DFT results

We ran r²SCAN+rVV10 on (OF2)(PF5) (Amm2, No. 38) and found that its volume is 14.6 Å3/atom.
We ran DFT (r2SCAN) on Sc3TiN3 (scandium titanium nitride) (Cm, No. 8) and found that its volume is 12.6 Å3/atom.
When Cs5NiO2(O2)2 (P-1) is calculated with r²SCAN+U, the volume is 24.9 Å3/atom.
When LiGa4GeO8 (R3m, No. 160) is calculated with DFT (r2SCAN), the volume is 10.2 Å3/atom.
As measured, InBi (P4/nmm) has a volume of 29.88 Å³/atom (diffraction). When intermetallic InBi (P-6m2, No. 187) is calculated with r²SCAN+rVV10, the volume is 29.7 Å3/atom.
When Na2LiTaNb2O6 (R3m, No. 160) is calculated with DFT (r2SCAN), the volume is 10.4 Å3/atom.
When K4Pt (R-3m) is calculated with r²SCAN+rVV10, the volume is 49.5 Å3/atom.
When NdHfSi4C2N5 (Cc) is calculated with DFT (r2SCAN), the volume is 11.5 Å3/atom.
When CuZn2AlTe4 (copper zinc aluminum telluride) (I-4, No. 82) is calculated with r²SCAN+rVV10, the volume is 27.6 Å3/atom.
We ran hybrid DFT (HSE06) on Be7C2N2 (P-4m2, No. 115) and found that its volume is 6.7 Å3/atom.
When ThCu2Si2 (thorium copper silicide) (I4/mmm, No. 139) is calculated with DFT (r2SCAN), the volume is 16.5 Å3/atom.
When Ge3TeSe2 (Pnma) is calculated with r²SCAN+rVV10, the volume is 25.3 Å3/atom.
We ran HSE06+D3 on Sn(BF4)2 (I-4, No. 82) and found that its volume is 13.2 Å3/atom.
When Mg3Ga2B10 (P6/mmm) is calculated with DFT (r2SCAN), the volume is 9.3 Å3/atom.
We ran r²SCAN+U on GeW2O6 (P42/mnm) and found that its volume is 10.8 Å3/atom.
In experiments on ZnGeN2 (Pna21), the volume is 11.40 Å³/atom (diffraction). We ran DFT (r2SCAN) on ZnGeN2 (Pmc21, No. 26) and found that its volume is 11.4 Å3/atom.
We ran DFT (r2SCAN) on Li2Pt3Ge (P-3m1) and found that its volume is 13.2 Å3/atom.
When Rh2S (rhodium sulfide) (Fm-3m, No. 225) is calculated with DFT (r2SCAN), the volume is 14.3 Å3/atom.
Experiment gives ReSi (P213) a volume of 13.61 Å³/atom (diffraction). We ran DFT (r2SCAN) on ReSi (rhenium silicide) (P-6m2, No. 187) and found that its volume is 14.2 Å3/atom.
When Cu2InGaO4 (P-3m1) is calculated with r²SCAN+rVV10, the volume is 12.1 Å3/atom.
We ran DFT (r2SCAN) on SrCu2Ga8 (I4/mmm) and found that its volume is 18.0 Å3/atom.
When CaScO2 (calcium scandium oxide) (Fd-3m, No. 227) is calculated with DFT (r2SCAN), the volume is 12.1 Å3/atom.
We ran DFT (r2SCAN) on Pd6Au2O9 (P-1) and found that its volume is 13.1 Å3/atom.
We ran DFT (r2SCAN) on Li2Ru6Ag5Ge2Si3 (P4/mmm) and found that its volume is 14.0 Å3/atom.